Simulation summary

BaAuSi₂P₃ (space group P2₁/m, No. 11)
functional: r2SCAN
calculated min. direct gap: 1.629 eV

YIn2AlN4 (space group Pm), on the lattice of YGa2AlN4
functional: HSE06
calculated min. direct gap: 2.617 eV

HfZr3F8 (space group R3m)
functional: HSE06+D3
calculated min. direct gap: 2.617 eV

Al₈P₅Sb₃ (space group Pm, No. 6)
functional: HSE06
calculated min. direct gap: 1.068 eV

Y₆MoO₁₂ (space group R3̄, No. 148), +3% [112̄0] uniaxial strain
functional: HLE17
calculated min. direct gap: 2.340 eV

gudmundite (FeSbS)
functional: HSE06
calculated min. direct gap: 1.765 eV

Li₂TeIBr₅ (space group Cm, No. 8)
functional: MS0
calculated min. direct gap: 2.363 eV

La2SrSnO6 (space group R-3)
functional: PBEsol
calculated min. direct gap: 4.200 eV

cubic perovskite rubidium magnesium chloride, (110) biaxial strain, ε = -0.5%
functional: PBEsol
calculated min. direct gap: 4.690 eV

KCuCl₂ (space group R3̄m, No. 166)
functional: HSE06
calculated min. direct gap: 5.071 eV

NaLi₂BiBr₆ (space group R3̄, No. 148), (0001) biaxial strain, ε = +0.75%
functional: HISS+SOC
calculated min. direct gap: 3.603 eV

Cd₅SeTe₄ (space group Imm2, No. 44)
functional: r2SCAN0
calculated min. direct gap: 2.255 eV
measured: Cd5SeTe4 (alloy, F-43m): band gap 1.43 eV (photoluminescence)

MgZrN₂ (space group R3̄m, No. 166), (0001) biaxial strain, ε = -2%
functional: HSE06
calculated min. direct gap: 2.934 eV

HfSnO₄ (space group I4̄m2, No. 119)
functional: M08-SO
calculated min. direct gap: 8.232 eV

antimony trisulfide (Sb₂S₃) (space group P2₁/c, No. 14), (010) biaxial strain, ε = +1.6%
functional: HSE06+D3(BJ)
calculated min. direct gap: 2.437 eV
measured: unstrained Sb2S3 (Pnma): smallest direct gap 1.72 eV (single crystal, direct, optical absorption)

CsRb₂BiF₆ (space group R3, No. 146)
functional: PBEsol
calculated min. direct gap: 4.925 eV

Pb₅STe₄ (space group R3̄m, No. 166)
functional: HSE06
calculated min. direct gap: 1.077 eV

InSbS₄ (space group P2/m, No. 10), -1.5% [010] uniaxial strain
functional: r2SCAN+rVV10
calculated min. direct gap: 1.030 eV

PbAs₂S₄ (space group R3̄m, No. 166)
functional: sX-LDA
calculated min. direct gap: 1.102 eV

MgZnO2 (space group I41/amd)
functional: HSE06
calculated min. direct gap: 4.840 eV
measured: MgZnO2 (alloy, P63mc): band gap 4.5 eV (film)

Sc3GaN4 (space group C2/m), on the lattice of Sc3InN4
functional: HSE06
calculated min. direct gap: 2.333 eV

Zr₂TiS₃H₃I₃ (space group Cm, No. 8)
functional: DD-r2SCANH
calculated min. direct gap: 2.258 eV

SrCAs₂ (space group R3̄m, No. 166)
functional: HSE06@PBE
calculated min. direct gap: 1.390 eV

NaCdIrH₆ (space group F4̄3m, No. 216), external pressure of 2.5 GPa
functional: HSE06
calculated min. direct gap: 5.182 eV

Ga3Al3P2Sb4 (space group P3m1)
functional: TASK
remark: doubtful: the gap is so narrow that the bands may be crossed or inverted
calculated min. direct gap: 0.057 eV

Ga₃P₂As (space group I4̄m2, No. 119)
functional: LDA
calculated min. direct gap: 1.102 eV

3R-MoS2 (space group R3m), +2% uniaxial strain along [1-100], other dimensions held
functional: HSE06+D3
calculated min. direct gap: 2.143 eV
strain energy: 4.869 meV/atom
uniaxial stress (tension positive): 4.628 GPa

LiBSiO4 (space group I-4)
functional: QSGW
calculated min. direct gap: 11.55 eV

Sr₃SeTe₂ (space group P3̄m1, No. 164)
functional: revM11
calculated min. direct gap: 7.780 eV

CdZn₃S₄ (space group Amm2, No. 38)
functional: DD-r2SCANH
calculated min. direct gap: 3.385 eV
measured: Cd0.25Zn0.75S (alloy, P63mc): band gap 3.2 eV (film, optical absorption)

CsKPdCl4 (space group Pmmm), +1.5% biaxial strain in the (001) plane
functional: B3PW91
calculated min. direct gap: 3.554 eV

GaAl₃AsSb₃ (space group P3m1, No. 156), +2.4% [0001] uniaxial strain
functional: HSE06
calculated min. direct gap: 0.256 eV
strain energy: 5.702 meV/atom
uniaxial stress (tension positive): 2.750 GPa